Simulation summary

We ran GGA-PBEsol on a ScPb2BiO6(010) slab (P21/c, no. 14) (11.7 Å film) and found that its valence band maximum below the vacuum level is 5.78 eV.

When MoOCl4 (I4, no. 79) is calculated with rev-vdW-DF2, the me* is 1.79 m_e.

When Ti2N2O (Cmc21, no. 36) is calculated with HSE (remark: doubtful), the directional harmonic mean hole mass ⟨1/mh*⟩⁻¹ is 1.853 m_e.

We ran GGA-PBEsol on a neutral vacant In site (Va_In) (site 5 of 5) in In5Al3PSb7 (Pm, no. 6) (32-atom cell) and found that its calculated electronic gap between occupied and empty levels is 0.000 eV.

We ran HSE on a HfTa2MoC3(11-20) slab (R3m, no. 160) (6.2 Å film) and found that its work function Φ is 3.70 eV.

We ran mBEEF on a Mg2HfPt3(10-10) slab (P-3m1, no. 164) (7.9 Å film) and found that its density of electronic states g(E) within roughly 0.2 eV on either side of the Fermi level is 0.461 states/eV per atom.

When MgIr2In (Fm-3m, no. 225) is calculated with LDA, the density of electronic states g(E) within roughly 0.4 eV on either side of the Fermi level is 0.381 states/eV per atom.

When the (110) surface of Ti3RuPd4 (P4/mmm) (11.2 Å film) is calculated with r2SCAN+D3(BJ), the specific surface energy is 2.34 J/m^2.

Experimentally, undoped SrTiO3 (I4/mcm) has a band gap of 3.2 eV (single crystal, 4.2 K, spectroscopic ellipsometry). When a Bi dopant on a Sr site (Bi_Sr) in tetragonal SrTiO3 (I4/mcm, no. 140) (12.5% Bi) is calculated with r²SCAN, the calculated largest energy gap near the Fermi level is 2.509 eV and the calculated electronic gap between occupied and empty levels is 0.000 eV.

When body-centered cubic V is calculated with r2SCAN+rVV10, the density of electronic states g(E) within roughly 0.2 eV on either side of the Fermi level is 1.647 states/eV per atom and the mean Fermi speed is 4.232 10⁵ m/s.

We ran HSE06+D3(BJ) on neutral antisite Hg on the Ca sublattice (Hg_Ca) in Ca2HgBr6 (C2/m, no. 12) (27-atom cell, from the pure elements) (remark: doubtful: it includes the strain energy of another functional's geometry) and found that its formation energy is 5.30 eV.

When CoAg2Cu3 (P-3m1, no. 164) is calculated with HSE12s, the calculated bandgap is 0.00 eV.

When a HfTi2Ga2(100) slab (P4/mbm, no. 127) (14.4 Å film) is calculated with GGA-PBEsol, the density of electronic states g(E) within roughly 0.2 eV on either side of the Fermi level is 1.142 states/eV per atom.

We ran r²SCAN on a neutral Ti-on-Si antisite in TiPtSi (Pnma) (24-atom cell) and found that its mean radial displacement of the defect's first coordination shell (positive outward) is 0.046 Å and its greatest distance moved by any host atom is 0.080 Å.

We ran HSE on the (110) surface of Pd2Au3CuSn6 (C2/m) (4.1 Å film) and found that its density of electronic states g(E) within roughly 0.2 eV on either side of the Fermi level is 0.429 states/eV per atom.

When a Ta dopant on a Cr site (Ta_Cr) in cubic Laves phase NbCr2 (1 in 16) is calculated with GGA-PBEsol, the density of electronic states g(E) within roughly 0.4 eV on either side of the Fermi level is 1.057 states/eV per atom.

When neutral antisite Cu on the Fe sublattice (Cu_Fe) in FePtPdCu (I-4m2, no. 119) (32-atom cell) is calculated with mBEEF, the density of electronic states g(E) within roughly 0.4 eV on either side of the Fermi level is 0.457 states/eV per atom, the spin polarisation near the Fermi level is -38.10 %, the total spin moment per cell is 28.52 Bohr magnetons and the largest local magnetic moment (spin contribution) is 3.443 Bohr magnetons.

Measurements on CaF2 (Fm-3m) find an optical gap of 11.11 eV (single crystal, synchrotron normal-incidence reflectance). When cubic CaF2 is calculated with M06, the calculated largest energy gap near the Fermi level is 9.245 eV and the calculated electronic gap between occupied and empty levels is 9.245 eV.

We ran r2SCAN+SOC on a Ba3ZnN2O(110) slab (P4/mmm, no. 123) (5.7 Å film) and found that its EA is 1.22 eV.

We ran rVV10 on neutral antisite Se on the Te sublattice (Se_Te) (site 2 of 2) in Pt2S2SeTe (Cm, no. 8) (36-atom cell) and found that its density of electronic states g(E) within roughly 0.4 eV on either side of the Fermi level is 0.265 states/eV per atom.

We ran HSE on a sheet of InCl3 and found that its valence band maximum below the vacuum level is 9.17 eV.

We ran r²SCAN on Hf3PTe3 (P21/m, no. 11) and found that its a-axis length is 8.026 Å, its lattice parameter b is 3.909 Å, its lattice parameter c is 11.14 Å, its theoretical density is 9.023 g/cc, its avg. NN distance rNN is 2.681 Å and its interaxial angle β in the conventional cell is 90.30 degrees.

We ran optB88-vdW on NiBi (Cmcm, no. 63) and found that its density of electronic states g(E) within roughly 0.4 eV on either side of the Fermi level is 0.642 states/eV per atom.

We ran vdW-DF on As substituting for Ge in La2GeI2 (R-3m) (1 in 7) (remark: doubtful) and found that its total spin moment per cell is 0.126 Bohr magnetons and its largest local magnetic moment (spin contribution) is 0.008 Bohr magnetons.

When YMn6Ga2Sn4 (P6/mmm) is calculated with GGA-PBEsol, the density of electronic states g(E) within roughly 0.4 eV on either side of the Fermi level is 0.787 states/eV per atom, the spin polarisation near the Fermi level is -6.71 % and the largest local magnetic moment (spin contribution) is 2.257 Bohr magnetons.

When a CaAu2Al(11-20) slab (R-3m, no. 166) (4.5 Å film) is calculated with MACE-MPA-0 (machine-learned potential), the specific surface energy is 0.74 J/m^2.

When L10 CoPt (P4/mmm, no. 123) is calculated with PET-OMat-S (machine-learned potential), the mixing enthalpy (reference states: Co and Pt, both in space group Fm-3m) is -102.4 meV atom⁻¹.

We ran r²SCAN on the (11-20) surface of IrCo2Pt (R-3m) (4.0 Å film) (remark: doubtful) and found that its spin polarisation near the Fermi level is -54.21 %.

We ran HSE on neutral antisite Rh on the Mo sublattice (Rh_Mo) in MoRh7 (Fm-3m, no. 225) (32-atom cell, Mo-rich) (remark: doubtful: it includes the strain energy of another functional's geometry) and found that its formation energy is 1.02 eV.

We ran HSE on a Cs2PbCl6(10-10) slab (P-3m1, no. 164) (6.3 Å film) and found that its valence band maximum below the vacuum level is 7.27 eV.

When Sr2Ni2As2N (C2/m, no. 12) is calculated with HSEsol, the calculated bandgap is 0.00 eV.

When neutral Ar at an interstitial site (Ar_i) in InAlP2 (P-4m2, no. 115) (32-atom cell, from the pure elements) is calculated with LDA (remark: doubtful: it includes the strain energy of another functional's geometry), the formation energy is 3.97 eV.